{"compound": "Fe3CoB4", "space_group": "Pm", "method": "r2SCAN, for its lowest face", "surface energy [J m-2]": 2.13, "electron work function [eV]": 5.10}
{"compound": "CaGa4O7", "space_group": "C2/c, no. 15", "method": "r2SCAN", "optical dielectric constant": 3.15, "min. optical phonon freq. (Γ point) [1/cm]": 84, "ω_max(Γ) with LO–TO splitting [1/cm]": 834}
{"compound": "TlHP2O7", "space_group": "P21/c", "system": "(011) surface", "method": "r2SCAN+rVV10", "remark": "perhaps lowered by a distortion", "surface energy [J m-2]": 0.5}
{"compound": "HfSnO4", "space_group": "Cmmm", "method": "TASK", "theoretical offset of the lowest direct gap above the band gap from the TASK meta-GGA [eV]": 0.00}
{"compound": "Mg4Sb2O9", "space_group": "P-3c1, no. 165", "method": "HSE06", "theoretical minimum direct band gap [eV]": 4.97, "theoretical band gap with SOC [eV]": 4.93, "theoretical density [g/cm3]": 5.00, "energy above the convex hull of competing phases [meV/atom]": -15}
{"compound": "Tl16Hg7WTe16", "space_group": "P1", "method": "r2SCAN", "E_form [eV per atom]": -0.2}
{"compound": "BaPd(SeO3)2", "space_group": "C2/c, no. 15", "system": "(100) surface plane", "method": "r2SCAN", "surface energy [J m-2]": 0.2}
{"compound": "USb2O6", "space_group": "C2/m", "system": "(001) surface", "method": "r2SCAN+U+rVV10", "surface energy [J m-2]": 0.3}
{"compound": "Y3SnSe2", "space_group": "C2/c, no. 15", "system": "(131) surface plane", "method": "r2SCAN", "surface energy [J m-2]": 0.6}
{"compound": "Sc5GaS4", "space_group": "I4/m, no. 87", "system": "metal: Ba, role: anode", "method": "r2SCAN", "average discharge voltage to a 0.05 V cutoff vs. Ba metal [V]": 0.33, "specific capacity Q for Ba at potentials ≥ 0.05 V [mAh/g]": 507, "ΔV/V (Ba half-cell, discharged to 0.05 V) [%]": 118}
{"compound": "Hf2Ni3Si4", "space_group": "Cmce, no. 64", "method": "r2SCAN", "G-modulus [GPa]": 105, "Young's modulus E [GPa]": 266}
{"compound": "Ta2V3Os", "space_group": "P63/mmc, no. 194", "system": "(10-10) surface plane", "method": "r2SCAN", "surface energy [J m-2]": 3.1}
{"compound": "ZnGaSnSb3", "space_group": "C2221, no. 20", "method": "r2SCAN+rVV10", "theoretical minimum direct band gap [eV]": 0.27, "theoretical band gap with SOC [eV]": 0.06}
{"compound": "NiO", "space_group": "Fm-3m", "method": "r2SCAN+U+rVV10", "G-modulus [GPa]": 110, "Young's modulus E [GPa]": 283, "experimental value": "shear modulus 90.77 GPa (single crystal, 298 K), Young's modulus 220 GPa (298 K, fully dense)"}
{"compound": "Li2TiSiO5 (lithium titanosilicate)", "space_group": "P4/nmm, no. 129", "method": "r2SCAN", "bulk modulus B_0 [GPa]": 114}
{"compound": "cubic zinc monosulfide", "system": "(110) surface plane", "method": "r2SCAN+rVV10", "χ (semilocal DFT) [eV]": 3.58, "IE (semilocal DFT) [eV]": 6.31, "experimental value": "electron affinity 3.8 eV ((110) face, photoemission ionisation energy minus band gap), ionisation energy 7.5 eV ((110) face, photoemission)"}